Calculated properties

Task: estimate the GFN1-xTB (tight binding) result for Ga3AlAs4 [Pm] (+2% biaxial strain in the (001) plane).
Answer: volume 24 Å³/atom

Q: What does PBEsol give for TaAs [I41md] (-3% biaxial strain in the (110) plane)?
A: The volume is 16 Å³/atom.

Task: estimate the PBE result for ordered Mg0.75Zn0.25O [R3m] (-1% biaxial strain in the (0001) plane).
Answer: volume 10 Å³/atom

Task: estimate the MACE-MPA-0 (machine-learned potential) result for RuCoSi4 [P4/mmm] (at 8 GPa).
Answer: volume 13 Å³/atom

Task: estimate the PET-OMat-S (machine-learned potential) result for CaSbI [Fmmm].
Answer: volume 34 Å³/atom

Q: What does r2SCAN+D3(BJ) give for K2SrH2Br2 [P4/mmm]?
A: The volume is 32 Å³/atom.

Task: estimate the PBEsol result for ScInGa2O6 [P-3m1] (+2% biaxial strain in the (0001) plane).
Answer: volume 11 Å³/atom

Experimentally, PbSnO3 (Fd-3m) has a volume of 15.39 Å³/atom (diffraction).
Task: estimate the revPBE result for PbSnO3 [R32].
Answer: volume 16 Å³/atom

In the lab, unstrained Si (Fd-3m) shows a volume of 20.02 Å³/atom (300 K, diffraction).
Q: What does SCC-DFTB (tight binding) give for lonsdaleite Si (-2.25% biaxial strain in the (0001) plane)?
A: The volume is 20 Å³/atom.

Task: estimate the PBEsol result for MoReS2Te2 [Imm2] (+1.2% biaxial strain in the (001) plane).
Answer: volume 22 Å³/atom

When CaSb2O6 (P-31m) is measured, the volume is 13.27 Å³/atom (294 K, diffraction).
Task: estimate the r2SCAN result for rosiaite-type CaSb2O6.
Answer: volume 13 Å³/atom

When Ge (Fd-3m) at ambient pressure is measured, the volume is 22.64 Å³/atom (298 K, diffraction).
Task: estimate the PET-MAD-S 1.6 (machine-learned potential) result for diamond-cubic Ge [Fd-3m] (at 2.5 GPa).
Answer: volume 22 Å³/atom

Q: What does PBE give for ordered In0.2Al0.8 [R-3m]?
A: The volume is 19 Å³/atom.

Task: estimate the PET-OMat-S (machine-learned potential) result for ζ-Mn2N (+2.4% uniaxial strain along [001]).
Answer: volume 10 Å³/atom

Task: estimate the SevenNet-l3i5 (machine-learned potential) result for Pb2ZrHfO6 [Pmm2].
Answer: volume 15 Å³/atom

Q: What does CHGNet 0.3.0 (machine-learned potential) give for HfZrPdPtSi2 [Pmc2_1] (+1.6% biaxial strain in the (010) plane)?
A: The volume is 17 Å³/atom.

Experimentally, unstrained La2O2Se (P-3m1) has a volume of 20.44 Å³/atom (diffraction).
Task: estimate the PET-OMAD-S (machine-learned potential) result for La2O2Se [P-3m1] (+1% biaxial strain in the (10-10) plane).
Answer: volume 21 Å³/atom

Task: estimate the PBEsol result for ordered Ga0.75Al0.25N [Cm] (-1.5% uniaxial strain along [001]).
Answer: volume 11 Å³/atom

Task: estimate the GFN1-xTB (tight binding) result for In3GaN4 [Pm] (+3% uniaxial strain along [010]).
Answer: volume 16 Å³/atom

As measured, HgBr2 (Cmc21) has a volume of 32.73 Å³/atom (diffraction).
Task: estimate the r2SCAN+D3(BJ) result for HgBr2 [P4_2/nmc].
Answer: volume 33 Å³/atom

Task: estimate the SevenNet-l3i5 (machine-learned potential) result for Na2KAlF6 [Fm-3m].
Answer: volume 16 Å³/atom

Q: What does PET-OMat-S (machine-learned potential) give for Cr2AlNbTe6 [R3]?
A: The volume is 25 Å³/atom.

In the lab, CaTiO3 (I4/mcm) shows a volume of 11.76 Å³/atom (298 K, diffraction).
Task: estimate the PET-MAD-S 1.6 (machine-learned potential) result for tetragonal CaTiO3 [I4/mcm].
Answer: volume 11 Å³/atom

Task: estimate the PBE+D3(BJ) result for ordered WS0.5Se1.5 [P-6m2] (P-6m2 order with 20% unlike pairs).
Answer: volume 19 Å³/atom